Simulation summary

Task: estimate the DFT (PBE) result for LaNiLi (P-62m).
Answer: lattice constant a 7.287 Å, lattice constant c 4.066 Å, density 5.450 g/cm³, mean distance to the nearest neighbour 2.806 Å, shortest distance from La to its first shell of neighbours 2.995 Å and longest distance from La to its first shell of neighbours 3.326 Å

Q: What does DFT (PBEsol) give for Pd1 Rh1 (No. 166) (ε_biax = +2.25% in the (0001) plane)?
A: The lattice constant a is 2.773 Å, the lattice constant c is 26.06 Å, the density is 12.02 g/cm³, the mean distance to the nearest neighbour is 2.664 Å, the shortest distance from Pd to its first shell of neighbours is 2.711 Å and the longest distance from Pd to its first shell of neighbours is 2.773 Å.

Task: estimate the r2SCAN meta-GGA result for ordered TiSi0.5Ge0.5O4 (No. 44) (ε_biax = -3% in the (001) plane).
Answer: lattice constant a 6.065 Å, lattice constant b 6.105 Å, lattice constant c 5.925 Å, density 4.911 g/cm³, mean distance to the nearest neighbour 1.815 Å and shortest distance from Ge to its first shell of neighbours 1.850 Å

Experiment gives SiSe2 (Ibam) a = 5.76, b = 6.03, c = 9.76 Å (diffraction, on the paper's own axes) and a density of 3.65 g/cm³.
Q: What does PBE+D3(BJ) give for SiSe2 (Ibam)?
A: The lattice constant a is 5.856 Å, the lattice constant b is 9.464 Å, the lattice constant c is 5.838 Å, the density is 3.818 g/cm³, the mean distance to the nearest neighbour is 2.297 Å and the shortest distance from Si to another atom is 2.297 Å.

Experiment gives unstrained YbAu2In (Heusler type, Fm-3m) a = 6.86 Å (298 K, cubic cell doubled relative to CsCl cell).
Q: What does DFT (PBEsol) give for L21 YbAu2In (ε_biax = +0.75% in the (111) plane)?
A: The lattice constant a is 6.848 Å, the density is 14.10 g/cm³, the mean distance to the nearest neighbour is 2.933 Å, the shortest distance from Au to its first shell of neighbours is 2.928 Å, the longest distance from Au to its first shell of neighbours is 2.978 Å and the strain normal to the (111) plane is -0.607 %.

In the lab, LaSi (Pnma) shows a = 8.392, b = 3.999, c = 6.062 Å (X-ray diffraction, on the paper's own axes) and a density of 5.386 g/cm³ (orthorhombic, X-ray density).
Q: What does DFT (PBEsol) give for FeB-type LaSi (No. 62)?
A: The lattice constant a is 8.356 Å, the lattice constant b is 3.961 Å, the lattice constant c is 5.987 Å, the density is 5.598 g/cm³, the mean distance to the nearest neighbour is 2.801 Å and the shortest distance from La to its first shell of neighbours is 3.111 Å.

Experimentally, Cl1 Na1 (Fm-3m) has a = 5.639 Å (sodium chloride structure, 298 K) and a density of 2.2 g/cm³ (halite).
Q: What does DFT (PBE) give for Cl1 Na1?
A: The lattice constant a is 5.693 Å, the density is 2.103 g/cm³ and the mean distance to the nearest neighbour is 2.847 Å.

Experimentally, ReTe2 (orthorhombic, Pbca) has a density of 9.712 g/cm³ (X-ray density).
Task: estimate the DFT (PBE) result for ReTe2 (Pa-3).
Answer: lattice constant a 6.565 Å, density 10.36 g/cm³, mean distance to the nearest neighbour 2.708 Å, shortest distance from Te to its first shell of neighbours 2.708 Å and longest distance from Te to its first shell of neighbours 3.014 Å

Q: What does DFT (PBE) give for Be6 Fe1 Mn2 Ni20 (No. 225)?
A: The lattice constant a is 10.65 Å.

Q: What does DFT (PBE) give for ordered Ba0.5Sr0.5TiO3 (No. 99)?
A: The lattice constant a is 3.967 Å, the lattice constant c is 8.195 Å, the density is 5.366 g/cm³ and the mean distance to the nearest neighbour is 2.081 Å.

Task: estimate the PBE+U result for O9 Tl2 V4 (No. 12).
Answer: lattice constant a 19.47 Å, lattice constant b 3.890 Å, lattice constant c 11.90 Å and β of the conventional cell 108.5 °

Task: estimate the DFT (PBEsol) result for Fe2Ni (C2/m) (+1% biaxial strain in the (001) plane).
Answer: lattice constant a 13.06 Å, lattice constant b 2.472 Å, lattice constant c 4.310 Å, density 8.617 g/cm³, mean distance to the nearest neighbour 2.470 Å and shortest distance from Fe to its first shell of neighbours 2.465 Å